Na2Ti2As2O (I4/mmm) / RPBE / formation energy -1.17 eV atom⁻¹
RbC8 (Fddd) / r²SCANh / atomic volume 13.2 A^3/atom
spinel ZnCr2Se4 / OFR2 / lattice parameter a 10.420 Å [measured: a = 10.51 Å (cubic spinel, single crystal, 300 K, single-crystal x-ray diffraction)]
YCd4O(BO3)3 (Cm), on the r2SCAN structure / r²SCAN0 / theoretical direct band gap 5.00 eV
CePt (Cmcm) / HSE06, corrected for spin-orbit coupling / formation energy -1.27 eV atom⁻¹ [measured: formation enthalpy = -207.6 kJ/mol (298 K, high temperature calorimetry)]
monticellite (calcium magnesium orthosilicate) / SCAN / K_0 112 GPa [measured: bulk modulus = 113 GPa (olivine, single crystal, 300 K, isothermal, K' fixed at 4, natural sample with minor Fe, high-pressure X-ray diffraction)]
orthorhombic calcium bromide / rVV10 / atomic volume 32.6 A^3/atom [measured: volume = 32.74 Å³/atom (diffraction)]
rutile nickel difluoride (P42/mnm) / rev-vdW-DF2 / sound velocity, longitudinal 5.91 km s⁻¹ / shear wave velocity 2.81 km s⁻¹ / Debye temperature (Θ_D) 409 K [measured: longitudinal speed of sound = 6.147 km/s (rutile, 300 K, isotropic Hill average from single-crystal elastic constants, ultrasonic pulse), transverse speed of sound = 3.088 km/s (rutile, 300 K, isotropic Hill average from single-crystal elastic constants, ultrasonic pulse), Debye temperature = 459 K (single crystal, from elastic constants)]
fluorite-type mercury(II) fluoride / LAK / lattice parameter a 5.606 Å [measured: a = 5.54 Å (fluorite type)]
PrPt (Pnma) / r²SCAN+rVV10 / formation energy -1.18 eV atom⁻¹ [measured: PrPt (Cmcm): formation enthalpy = -206.9 kJ/mol (298 K, high temperature calorimetry)]
CaSnSiO5 (C2/c) / RPBE / atomic volume 13.1 A^3/atom [measured: volume = 12.17 Å³/atom (diffraction)]
double perovskite barium zinc tungstate / DFT (r2SCAN) / lattice parameter a 8.146 Å [measured: a = 8.122 Å (experimental value quoted from Iwakura et al.)]
FeB-type thorium monosilicide / r²SCAN0 / lattice parameter a 7.920 Å / b-axis lattice constant 4.149 Å / lattice parameter c 5.924 Å [measured: a = 7.88, b = 4.15, c = 5.89 Å (diffraction, on the paper's own axes)]
Na2Ga2GeS6 (Fdd2) / revTPSS / lattice parameter a 12.642 Å / b-axis lattice constant 22.613 Å / lattice parameter c 7.402 Å [measured: a = 12.405, b = 22.73, c = 7.274 Å (293 K, diffraction, on the paper's own axes)]
Pd2Al (Pnma) / DFT (r2SCAN) / lattice parameter a 5.422 Å / b-axis lattice constant 4.068 Å / lattice parameter c 7.800 Å
K2WO4 (C2/m) / vdW-DF-cx / lattice parameter a 12.386 Å / b-axis lattice constant 6.107 Å / lattice parameter c 7.551 Å / β 115.70 ° [measured: a = 12.39, b = 6.105, c = 7.56 Å (crystal structure determination, on the paper's own axes)]